Calculated properties

crystal  space group  system  experiment  method  remark  result
Rh4ZrY3  P4/mmm  biaxial ε_∥ = -1%, (001) plane  -  r2SCAN  -  strain component in the direction normal to (001) 0.836 %
Al6AsS4  Cmcm  -  -  HSE06  doubtful: it includes the strain energy of another functional's geometry  formation enthalpy -0.46 eV atom⁻¹
RhCaCl6  R-3  -  -  PBEsol  -  volume 23.0 Å^3/atom
W3TaTe8  P-6m2  -  -  vdW-DF-C09  -  calculated band gap 0.00 eV
Zr5Sc  Cm  under 1 GPa  -  r2SCAN  -  electronic density of states near the Fermi level (within about 0.2 eV) 0.708 states/eV per atom
AlCd3Pd4  I4/mmm  -  -  MACE-MPA-0 (machine-learned potential)  -  B_0 110 GPa
thortveitite-type V2Zn2O7  -  biaxial ε_∥ = -4.5%, (001) plane  -  r2SCAN  -  E_strain 22.34 meV atom⁻¹; mean in-plane stress (negative in compression) -6.931 GPa
V5CuOs4  P4/mmm  -  -  LDA (VWN)  -  electronic density of states near the Fermi level (within about 0.2 eV) 1.266 states/eV per atom
La2SrS2F4  I4/mmm  -  -  HSEsol  -  calculated band gap 2.56 eV
Al3TaTi2  Cmmm  under uniaxial strain of -3.6% in the [100] direction, other dimensions fixed  -  PBEsol  -  calculated band gap 0.00 eV
MoS2  P-6m2  +1.5% biaxial strain in the (0001) plane  -  HSE06+D3  -  calculated band gap 1.36 eV
RuRh8  I4/mmm  -  -  PET-OMAD-S (machine-learned potential)  -  VRH shear modulus G 183.6 GPa; polycrystalline Young's modulus (Hill) 452.1 GPa; single-crystal elastic constant C11 541.0 GPa; single-crystal elastic constant C12 122.5 GPa; single-crystal elastic constant C13 177.9 GPa; single-crystal elastic constant C33 484.2 GPa
Cd2SnFe3  P4/mmm  lattice parameters set to Fe3GaCd2 values  -  r2SCAN  -  electronic density of states near the Fermi level (within about 0.2 eV) 0.526 states/eV per atom; degree of spin polarisation around E_F -44.59 %; maximum site-projected spin moment 2.943 Bohr magnetons; orbital contribution to the magnetic moment of the most magnetic element 0.048 Bohr magnetons
Rh4La3Ge4  Immm  -  -  r2SCAN  -  electronic density of states near the Fermi level (within about 0.4 eV) 0.519 states/eV per atom
Pt3TcO6  Cmmm  biaxial ε_∥ = -3%, (010) plane  -  HSE06  -  electronic density of states near the Fermi level (within about 0.2 eV) 0.194 states/eV per atom; E_strain 28.97 meV atom⁻¹; mean in-plane stress (negative in compression) -13.92 GPa
LaAlO3  Pm-3m  on the lattice of LaGaO3  unstrained LaAlO3 (R-3c): refractive index = 2 (at 1240 nm, spectroscopic ellipsometry)  HSE06+BSE  -  R(589 nm) 14.06 %; index of refraction at 589 nm 2.200
GeCl2Br2  C2/c  under 6 GPa  -  PET-OMat-S+D3(BJ) (machine-learned potential)  -  volume 23.5 Å^3/atom
CoNi2Ga  P4/mmm  -3% biaxial strain in the (001) plane, other dimensions held  -  r2SCAN  -  average nearest-neighbor distance 2.468 angstrom; shortest Co–X distance (X in the first shell) 2.468 angstrom; longest center-to-vertex distance in the Co coordination polyhedron 2.475 angstrom
Zr6AuZn  Pm-3  -  -  PBEsol  -  formation enthalpy -0.28 eV atom⁻¹
PbMgCs2P2  P-4m2  -  -  PET-OMat-S (machine-learned potential)  -  single-crystal elastic constant C44 6.64 GPa; Poisson's ratio ν_H in the Hill approximation 0.347
Ag2SnS2Te  Imm2  -  -  PBEsol  -  volume 26.2 Å^3/atom
MgCd2Zn3S6  P3m1  +1% biaxial strain in the (11-20) plane  -  PET-OMAD-S+D3(BJ) (machine-learned potential)  -  volume 21.1 Å^3/atom
Cd4S3Te  C2/c  -  -  r2SCAN  -  electronic density of states near the Fermi level (within about 0.4 eV) 0.145 states/eV per atom
Kr  P63/mmc  +2% uniaxial strain along [1-100]  -  r²SCAN+D3(BJ)  without LO-TO splitting  ω_max(Γ) 50 cm^-1